Calculated properties

At the PBE+D3 level, a neutral Al vacancy in ordered Al$_{0.25}$In$_{0.75}$P$_{0.5}$As$_{0.5}$ (space group Pm) (32 atoms/cell) (remark: doubtful: the moment doesn't fit the electron count, so bands are partly filled on this k-mesh) shows a total magnetization of the cell of 0.795 μ_B and a highest spin magnetic moment among all atomic sites of 0.151 μ_B.
At the PBEsol level, ramsdellite MnO$_{2}$(001) surface (space group Pnma) (t$_{film}$ = 7.0 Å) (remark: not the ground state) shows a highest spin magnetic moment among all atomic sites of 2.803 μ_B.
At the PBE+D3(BJ) level, Bi$_{2}$O$_{2}$Se(101) surface (space group I4/mmm) (t$_{film}$ = 3.7 Å) shows an electron affinity χ of 3.5 eV.
At the PBEsol level, a free-standing 2D crystal of SSeTa shows a work function of 4.9 eV.
At the HSE06 level, a free-standing 2D crystal of As$_{2}$Se$_{3}$ (space group C2/m) (3-layer) shows an electron affinity χ of 4.3 eV.
According to PBE, a neutral O vacancy in corundum-type O$_{3}$V$_{2}$ (space group R$\bar{3}$c) (40 atoms/cell) has an average outward displacement of the defect's nearest neighbors of -0.053 Å and a max. displacement of host atoms of 0.078 Å.
At the r2SCAN level, a neutral Cd vacancy (site 2 of 3) in Be$_{3}$Cd$_{3}$S$_{5}$Se (space group P3m1) (pure-element reservoirs, 36-atom supercell) shows a defect formation enthalpy ΔH$_{f}$ of 3.6 eV.
At the r2SCAN level, B replacing C in CSi$_{7}$ (space group P$\bar{1}$) (sublattice concentration 1/4) shows a ΔE$_{sub}$ of -0.7 eV.
At the PBE+D3(BJ) level, a free-standing 2D crystal of BiSSbTe$_{2}$ (space group R3m) (2-layer) shows a nearest-neighbor distance averaged over all atoms of 2.962 Å, a separation of the outermost nuclei along the surface normal of 16.71 Å and a mean interlayer spacing ⟨d⟩ of 9.768 Å.
According to PBEsol, NiW$_{2}$(101) surface (space group I4/mmm) (t$_{film}$ = 8.9 Å) has a nearest-neighbor distance averaged over all atoms of 2.523 Å, a vertical distance between the film's topmost and bottommost nuclei of 7.157 Å and a shortest interatomic distance of 2.493 Å.
At the HSE06 level, Si replacing Sc in a sheet of ClScTe (in-plane strain ε$_{xx}$ = ε$_{yy}$ = +1%, 25% Si) (remark: doubtful: the run may have ended in a false, metastable or unconverged electronic or spin state) shows a calculated width of the largest electronic gap close to E$_{F}$ of 0.287 eV, a calculated energy separation between the highest filled and lowest empty states of 0.000 eV, a total magnetization of the cell of 0.500 μ_B and a highest spin magnetic moment among all atomic sites of 0.131 μ_B.
At the PBEsol+D3 level, ordered Mg$_{0.5}$Cd$_{0.25}$Zn$_{0.25}$O(11$\bar{2}$0) surface (space group P3m1) (t$_{film}$ = 5.1 Å) shows an IP of 5.2 eV.
According to LDA, BaCO$_{3}$ (space group Pnma) has a volume of 14 Å3/atom. When it is measured, the volume is 15.19 Å³/atom (diffraction).
At the PBE level, AlP(0001) surface (space group R$\bar{3}$m) (t$_{film}$ = 13.2 Å) shows a work function of 4.4 eV.
At the PBEsol level, NiSeTe(11$\bar{2}$0) surface (space group P3m1) (t$_{film}$ = 3.7 Å) shows a γ$_{surf}$ of 0.6 J m-2.
At the LDA level, a free-standing 2D crystal of InS shows an electron affinity χ of 4.8 eV.
According to PBEsol, the (110) surface of tetragonal LaC2 (space group I4/mmm) (13.8 Å film) has a work function of 2.5 eV.
According to LDA, Cl replacing O (site 6 of 6) in ordered Hf$_{0.75}$Zr$_{0.25}$O$_{2}$ (space group Pmm2) (sublattice concentration 1/16) has a calculated width of the largest electronic gap close to E$_{F}$ of 3.635 eV and a calculated energy separation between the highest filled and lowest empty states of 0.000 eV.
At the PBE0@PBE level, the (010) surface of GeSiO4 (space group Cmmm) (9.3 Å film) shows an electron affinity χ of 4.8 eV.
At the PBEsol level, Sb replacing Ge in CGeSi$_{6}$ (space group Pm) (sublattice concentration 1/4) shows an a of 6.062 Å, a b-axis lattice constant of 3.666 Å, a c of 6.429 Å, a d$_{avg}$ (doped site to nearest atom) of 2.224 Å and a ΔV$_{atom}$/V$_{atom}$ of 1.584 %.
At the PBEsol+D3(BJ)+SOC level, a free-standing 2D crystal of 1T-Se$_{2}$Sn (space group P$\bar{3}$m1) (4-layer) shows a calculated direct band gap of 0.833 eV. In the lab, bulk Se2Sn (CdI2 type (C6), P-3m1) shows a smallest direct gap of 1.62 eV (direct transition, optical absorption).
According to SCAN, B$_{2}$NP(11$\bar{2}$0) surface (space group R3m) (t$_{film}$ = 8.6 Å) (remark: doubtful: it includes the strain energy of another functional's geometry) has a γ$_{surf}$ of 0.5 J m-2.
At the r2SCAN level, MoSi$_{6}$W$_{2}$(010) surface (space group Fmmm) (t$_{film}$ = 7.9 Å) shows an average DOS within approximately ±0.2 eV of the Fermi level of 0.466 states/eV per atom.
According to HSE06@PBE, CaO$_{2}$Zn (space group P3m1) has a calculated width of the largest electronic gap close to E$_{F}$ of 4.043 eV and a calculated energy separation between the highest filled and lowest empty states of 4.043 eV.